Simulation summary

Within r2SCAN+rVV10, SnF4 (space group I4/mmm, no. 139) is found to have a lattice constant a of 4.062 Å and a c of 7.670 Å. Experiment gives SnF4 (I4/mmm) a = 4.044 Å (powder, Guinier-de Wolff X-ray diffraction).
Within B3LYP, CaTi2O4-type Cr2MgO4 is found to have a theoretical min. direct gap of 4.32 eV. As measured, Cr2MgO4 (Fd-3m) has an optical gap of 1.95 eV (nanostructure, diffuse reflectance).
WMnO4 (space group P2/c, no. 13) (structure optimized with r2SCAN+U) was studied in LC-ωPBE, where its theoretical min. direct gap equals 8.74 eV.
Within PBE0, Li2MoO6Te (space group P21/c, no. 14) (based on the r2SCAN crystal structure) is found to have a theoretical min. direct gap of 5.10 eV.
Within rev-vdW-DF2, LaCsP4O12 (space group P21, no. 4) is found to have a lattice constant a of 7.252 Å, a length of lattice vector b of 9.335 Å, a c of 8.854 Å and a crystallographic angle β of 99.40 °.
Si2ON2 (space group Cmc21, no. 36) was studied in rVV10, where its enthalpy of formation equals -1.65 eV atom⁻¹. Experimentally, it has a formation enthalpy of -888 kJ/mol (powder, 298.15 K, Knudsen-cell mass spectrometry).
Within HSEsol, skutterudite Ru4LaP12 is found to have an elastic constant C33 of 348 GPa, an elastic constant C44 of 121 GPa and an elastic constant C66 of 121 GPa.
Within vdW-DF2, weissbergite (TlSbS2) (remark: it relaxed far from the starting structure) is found to have a theoretical band gap of 1.32 eV. In the lab, it shows a band gap of 1.56 eV (300 K, indirect, reflectivity).